First-principles data

formula; space group; system; theory; remark; result; observed
yavapaiite-type BaHfP₂O₈; -; -; DD-r2SCANH; -; calculated minimum direct band gap 9.023 eV; -
Cs₂SrCdCl₆; Fm3̄m; -; r2SCAN meta-GGA; -; calculated minimum direct band gap 4.906 eV; -
ordered Mg₀.₈Zn₀.₂O; Immm; at 4 GPa; B3LYP; -; calculated minimum direct band gap 6.093 eV; -
InVO₄-V; -; -; TPSSh; -; calculated minimum direct band gap 2.583 eV; -
InGaSTe; Pm; +1% biaxial strain in the (001) plane; DFT-LDA; -; calculated minimum direct band gap 1.174 eV; -
Al3BN2P2; P-4m2; -; HSE06 hybrid DFT; -; calculated minimum direct band gap 1.235 eV; -
scheelite-type CaMoO₄; -; +3% uniaxial strain along [110]; HSE06 hybrid DFT; -; "calculated minimum direct band gap 5.017 eV; strain energy per atom 3.384 meV/atom; uniaxial stress (tension positive) 2.607 GPa"; unstrained CaMoO4 (I41/a): band gap 4.76 eV (single crystal, optical absorption edge)
BaSb; P6̄m2; -; DFT-LDA; doubtful: the gap is so narrow that the bands may be crossed or inverted; calculated minimum direct band gap 0.791 eV; -
HfTi₂GeO₈; Cmmm; -; HSE06 hybrid DFT; -; calculated minimum direct band gap 3.478 eV; -
Ba2ScBiO6; R-3; -; r2SCAN meta-GGA; doubtful; calculated minimum direct band gap 2.423 eV; -
Rb₂ZnCl₂Br₂; I4/mmm; -; HSE06 hybrid DFT; -; calculated minimum direct band gap 4.257 eV; -
NaSr₂LaSe₄; P2/m; -0.5% biaxial strain in the (001) plane; r2SCAN meta-GGA; -; calculated minimum direct band gap 1.877 eV; -
Ca₃Sc₂O₆; I4/mmm; on the lattice of Ca3Al2O6; vdW-DF2; -; calculated minimum direct band gap 2.991 eV; -
SnPtS3Se; Cm; -; DD-PBE0; -; calculated minimum direct band gap 1.751 eV; -
CdMg₂S₂Se; R3m; at 8 GPa; r2SCAN+D4; -; calculated minimum direct band gap 2.424 eV; -
Ga4Al2P3As3; P-4m2; -; TASK; -; calculated minimum direct band gap 2.346 eV; -